According to DFT (r2SCAN), PbSnTe2 (No. 166) has a formation energy from the elements of -0.38 eV per atom.
According to DFT (r2SCAN), TiFeGe (No. 189) has a B_0 of 144 GPa.
According to DFT (r2SCAN), Ba8RuNb7O28 (No. 1) has a density of 4.53 g/cc, an energy above the convex hull of competing phases of 112 meV atom⁻¹ and an atomization energy per atom of 6.27 eV per atom.
According to DFT (r2SCAN), a (10-1) slab of Zr9C4O2 (No. 12) has a specific surface energy of 1.62 J/m2.
According to DFT (r2SCAN), a (100) slab of TcCuAl2 (No. 123) has a specific surface energy of 2.06 J/m2.
At the r2SCAN+rVV10 level, Cu7Zn4Ge (No. 2) shows a calculated bandgap energy of 0.00 eV.
At the r2SCAN+U level, ZrWO4 (I41/amd) shows a B_0 of 279 GPa.
At the DFT (r2SCAN) level, In7V8WO28 (No. 5) shows a volume of 13.2 Å³/atom.
According to DFT (r2SCAN), calcite-type scandium borate (NM calculation) has a formation energy from the elements of -3.27 eV per atom.
According to r2SCAN+rVV10, La3Zn11 (No. 71) has a formation energy from the elements of -0.35 eV per atom.
At the hybrid DFT (HSE06) level, ordered Hg0.4Cd0.4Zn0.2Te (No. 8) shows a calculated bandgap energy of 0.95 eV.
According to DFT (r2SCAN), SnGe2O6 (P42/mnm) has a density of 6.51 g/cc, an energy above the convex hull of competing phases of 36 meV atom⁻¹ and an atomization energy per atom of 4.92 eV per atom.
In experiments on Al2S3 (P61), the formation enthalpy is -724 kJ/mol (single crystal, 298 K). At the vdW-DF-cx level, aluminum sulfide (No. 166) shows a formation energy from the elements of -1.11 eV per atom.
At the DFT (r2SCAN) level, Sr2CaRh (Cmcm) shows a formation energy from the elements of -0.20 eV per atom.
According to QSGW with the vertex, MgZrO3 (R3c) has a QP energy gap at the vertex-corrected QSGW level of 7.95 eV and a lowest direct QP bandgap (QSGW incl. vertex correction) of 7.96 eV.
At the DFT (r2SCAN) level, Zr3SiO8 (I-42m) shows a density of 5.53 g/cc, an energy above the convex hull of competing phases of 47 meV atom⁻¹ and an atomization energy per atom of 7.22 eV per atom.
At the DFT (r2SCAN) level, the (001) surface of K2Ag4In3 (C2/m) shows a specific surface energy of 0.30 J/m2.
In experiments on Lu2Zn17 (R-3m), the volume is 15.85 Å³/atom (diffraction). At the DFT (r2SCAN) level, Lu2Zn17 (R-3m) shows a volume of 15.2 Å³/atom.
At the DFT (r2SCAN) level, a (210) slab of ordered MgGeAs1.5P0.5 (No. 5) shows a specific surface energy of 0.73 J/m2.
At the hybrid DFT (HSE06) level, ScInS3 (No. 11) shows a calculated direct band gap of 2.78 eV.
At the DFT (r2SCAN) level, Gd3Hg5 (No. 63) (remark: the magnetic order is undecided) shows a magnetization M of 0.00 Bohr magnetons per atom.
According to DFT (r2SCAN), a (130) slab of BaLaAgTe3 (No. 63) has an ionisation energy of 4.46 eV.
According to DFT (r2SCAN), aluminum monosulfide (No. 194) has a modulus of rigidity (G) of 16 GPa and an elastic modulus of 40 GPa.
At the r2SCAN+D4 level, a (001) slab of Nb3Se2 (No. 139) shows a specific surface energy of 0.18 J/m2.
According to r2SCAN+rVV10, ordered Cd0.8Zn0.2Te (No. 82) (elements: metals) has a lowest antisite pair formation energy of 0.05 eV.
According to G0W0 from r2SCAN, cubic Sc2O3 (Ia-3) has a calculated direct bandgap E_g,dir (G0W0 with SOC) of 6.48 eV and a calculated difference between the direct and fundamental band gaps (G0W0+SOC) of 0.00 eV.
According to r2SCAN+rVV10, Ho5V2O12 (No. 12) has an electron density-of-states effective mass of 7.60 mₑ, a density of states effective mass of holes m_dh of 3.24 mₑ, a smallest vertical gap to the next band up among states near the conduction band edge of 0.03 eV, a lightest principal electron mass of 1.69 mₑ, a magnitude of the exchange splitting of the conduction band edge of 0.13 eV and an interband spacing to the next-higher band at the electron band edge of 0.04 eV.
At the the study of a defect (r2SCAN+rVV10, against HSE06's band edges) level, a Ge(Te) center in HgBeTe2 (No. 122) shows an E_form (mid-gap Fermi level, growth conditions favoring the defect) of 1.52 eV.
According to r2SCAN+rVV10, HgZn3Se4 (P-43m) has a formation energy from the elements of -0.66 eV per atom.
At the DFT (r2SCAN) level, a (110) slab of Na2CdSnS4 (No. 31) shows a specific surface energy of 0.25 J/m2.
At the DFT (r2SCAN) level, a (111) slab of Zr2TcAl (No. 225) shows a work function φ of 3.99 eV.
At the r2SCANh level, Ag16Al15BSe8S24 (No. 1) shows a formation energy from the elements of -0.87 eV per atom.